Simulation summary

We ran vdW-DF-cx on orthorhombic ZrVSi2 in No. 26 (remark: doubtful: it includes the strain energy of another functional's geometry) and found that its formation energy from the elements is -0.58 eV per atom.
We ran GGA-PBEsol on orthorhombic MnFe2Co in No. 47 and found that its theoretical bandgap is 0.00 eV.
We ran r²SCAN on hexagonal SrAu2 in No. 191 and found that its atomic volume is 25.5 Å³ per atom. In the lab, SrAu2 (Imma) shows a volume of 24.15 Å³/atom (diffraction).
When cubic In3AlP4 in No. 215 (-1.2% biaxial strain in the (001) plane) is calculated with GGA-PBE, the atomic volume is 24.7 Å³ per atom.
We ran CHGNet 0.3.0 (machine-learned potential) on orthorhombic PdNiGeSi in No. 31 (+1.6% biaxial strain in the (001) plane) and found that its atomic volume is 14.4 Å³ per atom.
When a sheet of NaC12 is calculated with GGA-PBEsol, the theoretical bandgap is 0.00 eV.
We ran GGA-PBEsol on hexagonal In2GaAlO6 in No. 187 (+0.75% uniaxial strain along [0001]) and found that its lattice constant a is 3.286 Å, its c-axis lattice parameter is 12.07 Å, its density is 6.212 g/cm3, its average nearest-neighbor distance is 1.968 Å, its shortest Al nearest-neighbour distance is 1.884 Å and its largest Al–ligand distance in the first coordination shell is 1.897 Å.
We ran DFT-LDA on orthorhombic Pb2ZnSe2Te in No. 71 (remark: doubtful) and found that its density of states within about 0.2 eV of the Fermi energy is 0.108 states/eV per atom.